At the BLYP level, V2GaC in R-3m (remark: doubtful: it includes the strain energy of another functional's geometry) shows a formation energy of -0.43 eV/atom. According to GGA-PBEsol, RuSiY in P4/nmm has a cell volume per atom of 18.7 A^3/atom. At the GGA-PBEsol level, Co2NbZr2 in Immm (remark: without LO-TO splitting) shows a highest Γ-point phonon frequency of 254 1/cm. At the GGA-PBEsol level, Mo4GaC2As in P-6m2 shows a c33 of 335.8 GPa, a c44 of 77.71 GPa, a Hill-averaged Poisson ratio of 0.330, a vL (polycrystal) of 6.101 km s⁻¹, a shear sound speed (polycrystalline) of 3.072 km s⁻¹ and a θD from the mean sound velocity of 435.3 K. At the N12 level, Ti6InBi in Pm-3 shows a density of states N(E) averaged over approximately EF ± 0.2 eV of 1.617 states/eV per atom. At the PBEsol+SOC level, Ni4SnY in Cmmm shows a density of states N(E) averaged over approximately EF ± 0.4 eV of 0.820 states/eV per atom. At the r²SCAN level, 2H-AlN (biaxially strained by -3.6% in the (10-10) plane) shows an E(ε) − E(0) of 37.98 meV per atom and a direction-averaged in-plane stress σip (positive for tension) of -16.38 GPa. According to mTASK, AlGa2N2P in P3m1 (biaxially strained by +1% in the (11-20) plane) has a calculated Eg of 0.00 eV. According to GGA-PBEsol, K3NaCu2As2 in Pm has a cell volume per atom of 25.6 A^3/atom. According to GGA-PBEsol, CuRu7 in Cmm2 has a cell volume per atom of 13.2 A^3/atom. According to LDA, MgMoF6 in R-3 has a density of states N(E) averaged over approximately EF ± 0.2 eV of 0.870 states/eV per atom, a spin polarization P close to the Fermi level of 100 % and a largest atomic spin magnetic moment of 1.622 μB. According to GGA-PBEsol, double perovskite Cs2AgSbBr6 in Fm-3m has a formation energy of -1.22 eV/atom. At the r²SCAN level, Fe4TiZr in F-43m (remark: doubtful) shows a lowest optical-branch frequency at the BZ center (negative for an imaginary mode) of 174.8 1/cm. According to BEEF-vdW, GeHf4InN2 in P-6m2 (constrained to the Hf4InSnN2 lattice) has a calculated Eg of 0.00 eV. At the r2SCAN+SOC level, RuAl2 in Fddd (-1% biaxial strain in the (100) plane) shows an E(ε) − E(0) of 3.649 meV per atom and a direction-averaged in-plane stress σip (positive for tension) of -4.335 GPa. According to vdW-DF-cx, Ag2Ge2LaSr in P-3m1 (remark: doubtful: it relaxed to a cell whose proportions differ from the given one's by over 8%; without LO-TO splitting) has a highest Γ-point phonon frequency of 180 1/cm. According to r²SCAN, MgO in P3m1 (sheared by +1.2% between the [1-100] and [11-20] axes) has a lowest optical-branch frequency at the BZ center (negative for an imaginary mode) of 86.57 1/cm, an average high-frequency dielectric constant of 2.831 and a mean long-wavelength refractive index of 1.683. In the lab, unstrained MgO (Fm-3m) shows an electronic permittivity of 2.95 (table mostly at 300 K) and a refractive index of 1.74 (at 589 nm). According to WC, Au2Si2Sr in I4/mmm has a density of states N(E) averaged over approximately EF ± 0.2 eV of 0.310 states/eV per atom. According to HSE, Pb4SSe2Te in Cm has an average bond length from S to its 6 closest atoms of 3.024 angstrom and an average bond length from Se to its 6 closest atoms of 3.100 angstrom. At the r2SCAN+D3(BJ) level, B2NP in P-4m2 (biaxially strained by -1.5% in the (110) plane) shows a calculated minimum direct band gap of 1.442 eV. At the LDA+SOC level, InTe in R-3m (remark: doubtful: the gap is so narrow that the bands may be crossed or inverted) shows a calculated Eg of 0.02 eV. When InTe (I4/mcm) is measured, the band gap is 0.22 eV (polycrystal, optical absorption). According to HSE, SiGe2 in Pnnm has a density of states N(E) averaged over approximately EF ± 0.2 eV of 0.258 states/eV per atom. At the PET-OMat-S (machine-learned potential) level, In3Sn in I4/mmm (remark: without LO-TO splitting) shows a highest Γ-point phonon frequency of 100 1/cm. According to HSE12, PtTe in Cmcm has a density of states N(E) averaged over approximately EF ± 0.4 eV of 0.410 states/eV per atom and a largest normal-mode wavenumber at the simulation cell's Brillouin-zone center of 161.3 1/cm. According to r2SCAN+rVV10, Nb2S4Se3TeW2 in Pm has an average bond length from Se to its 3 closest atoms of 2.561 angstrom and an average bond length from Te to its 3 closest atoms of 2.799 angstrom. According to r²SCAN, BrFr6ISe2 in P-6m2 (biaxially strained by -2% in the (0001) plane) has a unit cell dimension a of 8.524 angstrom, a c lattice constant of 9.222 angstrom, a D_calc of 4.873 g cm⁻³, an avg. NN distance rNN of 3.595 angstrom, a minimum distance from Br to its nearest neighbors of 4.262 angstrom and a longest center-to-vertex distance in the Br coordination polyhedron of 4.262 angstrom. According to r2SCAN-L, AlZn3 in C2/m (biaxially strained by +2% in the (010) plane) has a cell volume per atom of 15.2 A^3/atom. At the GGA-PBEsol level, GeSi3TaW in P4mm (biaxially strained by +0.8% in the (100) plane) shows a cell volume per atom of 14.4 A^3/atom. According to HISS, Al3As3GaP in Pmm2 has a calculated Eg of 2.28 eV. At the HSE level, HfMo5 in P4/mmm shows a c33 of 397.2 GPa, a c44 of 99.84 GPa, a Hill-averaged Poisson ratio of 0.294, a vL (polycrystal) of 5.931 km s⁻¹, a shear sound speed (polycrystalline) of 3.205 km s⁻¹ and a θD from the mean sound velocity of 420.4 K. According to GGA-PBEsol, C5Si3W2 in R3m has a c33 of 509.6 GPa, a c44 of 63.01 GPa, a Hill-averaged Poisson ratio of 0.306, a vL (polycrystal) of 7.078 km s⁻¹, a shear sound speed (polycrystalline) of 3.740 km s⁻¹ and a θD from the mean sound velocity of 556.0 K. At the r²SCAN level, InNa3P2 in Ibam (biaxially strained by -1% in the (001) plane) shows a unit cell dimension a of 6.620 angstrom, a lattice parameter b of 13.63 angstrom, a c lattice constant of 6.492 angstrom, a D_calc of 2.787 g cm⁻³, an avg. NN distance rNN of 2.727 angstrom and a minimum distance from Na to its nearest neighbors of 2.812 angstrom.